DFT results

HSE06@PBE predicts that Hf1 O6 Sn1 Sr2 (space group #12) has a theoretical lowest direct band-gap energy E_dir of 6.035 eV.
In the lab, YTaO4 (C2/c) shows a band gap of 5.0 eV (transmittance). HSE06@PBE gives M-YTaO₄ a theoretical lowest direct band-gap energy E_dir of 6.044 eV.
Experimentally, unstrained Y2O3 (Ia-3) has a band gap of 5.6 eV (approximate). DFT (PBEsol) gives cubic Y₂O₃ (space group #206) (+1.2% isotropic strain within the (001) plane) a theoretical lowest direct band-gap energy E_dir of 4.038 eV.
PW91 gives Cu1 Li1 O1 (space group #139) a theoretical lowest direct band-gap energy E_dir of 1.738 eV.
DFT (PBEsol) predicts that a two-dimensional crystal of Se2 W1 (lattice fixed to that of WS₂) has a theoretical lowest direct band-gap energy E_dir of 2.066 eV.
LAK predicts that Bi1 Li2 Lu1 S4 (space group #12) has a theoretical lowest direct band-gap energy E_dir of 3.088 eV.
HSE06@PBE gives Ca1 Cl4 Ge1 (space group #129) a theoretical lowest direct band-gap energy E_dir of 4.369 eV.
HSE06 hybrid DFT predicts that Mg4 O1 Se3 (space group #160) has a theoretical lowest direct band-gap energy E_dir of 2.333 eV.